First-principles data

trigonal Ba2TiMoS6 in P-3m1, #164
functional: r²SCAN
remark: doubtful
spin polarization ratio near the Fermi energy: 65.99 %
largest on-site spin moment: 0.702 Bohr magnetons

wurtzite InN in P63mc, +1.5% biaxial strain in the (10-10) plane
functional: PBE+D3(BJ)
average volume per atom: 16 A^3/atom
measured: unstrained InN (P63mc): volume 15.39 Å³/atom (diffraction)

trigonal WMoN2 in P3m1, #156, -1% biaxial strain parallel to (10-10)
functional: GGA-PBEsol
average DOS within approximately ±0.2 eV of the Fermi level: 0.333 states/eV per atom
E_strain: 5.046 meV per atom
⟨σ∥⟩ (tension positive): -8.125 GPa

cubic InWO3 in Pm-3m, #221, under uniaxial strain of -0.75% in the [001] direction
functional: PET-OMat-S (machine-learned potential)
E_strain: 0.517 meV per atom
axial stress under uniaxial loading (tensile positive): -1.645 GPa

rhombohedral MgZnSn2O6 in R3, #146, +3% biaxial strain parallel to (11-20)
functional: HSE06@PBE
calculated energy band gap: 3.3 eV

HfTi3N2 in Amm2, +0.5% biaxial strain in the (010) plane
functional: GGA-PBEsol
largest N–ligand distance in the first coordination shell: 2.203 angstrom
perpendicular strain ε⊥ along the (010) normal: -0.265 %

Sn4SeSTe2 in P4/mmm
functional: PET-OMat-S (machine-learned potential)
VRH shear modulus G: 21.47 GPa
modulus of elasticity (Hill average): 56.36 GPa
elastic stiffness constant C11: 120.5 GPa
elastic stiffness constant C12: 14.65 GPa
elastic stiffness constant C13: 15.89 GPa
elastic stiffness constant C33: 117.8 GPa

tetragonal La2YAl3O9 in P4/mmm, #123
functional: GGA-PBE
E_form: -3.2 eV per atom